Computed values

Task: estimate the r²SCAN+SOC result for BaS3 [Aea2].
Answer: theoretical smallest direct gap 1.396 eV
Experimentally, BaS3 (P-421m) has an optical gap of 2.6 eV (give or take 0.1, at room temperature, from a Tauc plot of transmittance, on a polycrystalline film).

Q: What does TASK give for a CaMgP(100) slab [I4/mmm, No. 139] (4.1 Å slab)?
A: The theoretical smallest direct gap is 0.916 eV.

Task: estimate the HSE result for a Ba$_{2}$HfSe$_{4}$(100) slab [I4/mmm, No. 139] (7.7 Å slab).
Answer: theoretical smallest direct gap 1.841 eV

Task: estimate the HSE result for the (111) surface of Cs2ThCl6 [Fm-3m] (6.2 Å film).
Answer: theoretical smallest direct gap 6.737 eV